Computed values

WLiNa2O3H3 (R3, rhombohedral) by r²SCAN -> V/N 12 Å³/atom
Be3CdSe2Te2 (R3m, rhombohedral) by PBEsol -> V/N 22 Å³/atom
PtNiZr4Ge2Si2 (Cm, monoclinic) by PBEsol -> V/N 17 Å³/atom
TlKO (C2/m, monoclinic), -0.8% uniaxial strain along [100] by vdW-DF -> V/N 26 Å³/atom [experimental value: unstrained TlKO (C2/m): volume = 23.41 Å³/atom (diffraction)]
Sn3MgPbSe2Te3 (Amm2, orthorhombic) by r²SCAN -> V/N 30 Å³/atom
RuCo2IrRh2Al6 (Pmm2) by PBEsol -> V/N 13 Å³/atom
HgCd3SSe3 (P3m1, trigonal) by r²SCAN -> V/N 28 Å³/atom
Ni5Si (P-62m, hexagonal), +2.25% uniaxial strain along [11-20] by PET-MAD-S 1.6 (machine-learned potential) -> V/N 10 Å³/atom
rutile vanadium dioxide, +0.75% uniaxial strain along [110] by PBEsol -> V/N 10 Å³/atom [experimental value: unstrained VO2 (P42/mnm): volume = 9.77 Å³/atom (diffraction)]
C12H12Br2Cl2CuN2 (P-1), +3% biaxial strain in the (001) plane by rVV10 -> V/N 12 Å³/atom [experimental value: unstrained C12H12Br2Cl2CuN2 (P-1): volume = 12.40 Å³/atom (111 K, diffraction)]
P13C2 (R-3m, rhombohedral) by r²SCAN -> V/N 18 Å³/atom
Zn2SnCd2Te5 (P1, triclinic), Cm order with 37% unlike pairs by PBEsol -> V/N 32 Å³/atom
Li2Se2AsPS2 (Pm, monoclinic) by PET-MAD-S 1.6 (machine-learned potential) -> V/N 20 Å³/atom
ZnCdMgSe2S (P1, triclinic), P1 order with 56% unlike pairs by r²SCAN -> V/N 25 Å³/atom
Bi2FeNb6 (P-62m, hexagonal), -3% biaxial strain in the (11-20) plane by MACE-MPA-0 (machine-learned potential) -> V/N 19 Å³/atom
Mn6WMo2Si3 (C2/m, monoclinic) by PBEsol -> V/N 12 Å³/atom
AuPd3Ta4 (Pm, monoclinic), -0.5% biaxial strain in the (100) plane by PBEsol -> V/N 16 Å³/atom
C16H4Cl4P4 (P-1, triclinic) by r2SCAN+D3(BJ) -> V/N 15 Å³/atom
Ag2Cu4Pt (Imm2), +1.2% uniaxial strain along [100] by PET-OMAD-S (machine-learned potential) -> V/N 13 Å³/atom
V3SeS (Cmcm) by rev-vdW-DF2 -> V/N 16 Å³/atom
Co3Ru7W2 (Pm, monoclinic) by PBEsol -> V/N 13 Å³/atom
Zr2MgCaO6 (Pmn21, orthorhombic) by r²SCAN -> V/N 12 Å³/atom
A15 IrCr3, at 5 GPa by MS2 -> V/N 12 Å³/atom [experimental value: IrCr3 (Pm-3n) at ambient pressure: volume = 12.71 Å³/atom (diffraction)]
Pb4MgSSe4 (I4/m, tetragonal), at 1.5 GPa by BEEF-vdW -> V/N 28 Å³/atom
beta-WB (Cmcm), -1.2% biaxial strain in the (001) plane by PET-OMAD-S (machine-learned potential) -> V/N 10 Å³/atom [experimental value: unstrained WB (I41/amd): volume = 10.27 Å³/atom (diffraction)]
GaHgMn4C2 (P-6m2, hexagonal), spins alternating (11-20) planes by PBEsol -> V/N 12 Å³/atom
α-iron(III) oxide, at 10 GPa by r²SCAN (remark: doubtful: the run may have ended in a false, metastable or unconverged electronic or spin state) -> V/N 8 Å³/atom [experimental value: Fe2O3 (R-3c) at ambient pressure: volume = 10.09 Å³/atom (diffraction)]
Ir2Rh4Al3Ge3 (Pmmm) by HSE06 -> V/N 14 Å³/atom
Co21NiPt2 (Immm), at 1.5 GPa by SevenNet-0 (machine-learned potential) -> V/N 11 Å³/atom
InPdSr (P-62m, hexagonal) by MS0 -> V/N 25 Å³/atom
CsGeBiBr6 (P312, trigonal) by vdW-DF-C09 (remark: doubtful: it relaxed to a cell whose proportions differ from the given one's by over 8%) -> V/N 39 Å³/atom
ZnHg2Cd3Te6 (P3m1, trigonal) by PBEsol -> V/N 33 Å³/atom